formula & space group & theory & result & expt. \\
\hline
strained hBN:C,Be [ε = (+0.8, +1.8)%, C_B at (-1,-1), (0,0), (1,0), (1,1), C_N at (-1,-1), (0,0), (1,0) and Be_B at (0,-1)] & - & ΔSCF with r2SCAN (spin-purified singlet) & zero-phonon line 2.631 eV & - \\
HoIrSi & Pnma & r2SCAN & ρ_calc 12.10 g/cm^3; formation energy with respect to competing phases -40 meV atom⁻¹; DOS(EF) 0.33 per eV per atom & - \\
Zn3(BO3)(PO4) & P-6 & r2SCAN & cell volume per atom 11 Å³/atom & volume = 11.26 Å³/atom (294 K, diffraction) \\
PdP2H2 & P21/c & r2SCAN+rVV10 & cell volume per atom 14 Å³/atom & - \\
layered LiCrO2 & R-3m & r2SCAN+U & cell volume per atom 9 Å³/atom & volume = 8.76 Å³/atom (diffraction) \\
ZnTe, doped with 10^16.75 cm⁻³ P, grown at 700 °C with anion share 0.4 & - & r2SCAN & log₁₀ of the hole density in cm⁻³ 17.48; solute supersaturation Δμ -1.03 eV & - \\
Li4MoO5 & P-1 & r2SCAN & cell volume per atom 9 Å³/atom & volume = 8.91 Å³/atom (diffraction) \\
HfO2: the (−111) surface of monoclinic HfO2 with 1 C, 2 F and 3 H added, structure af09ba & - & PBEsol & energy difference ΔE with respect to the starting configuration -5.72 eV & - \\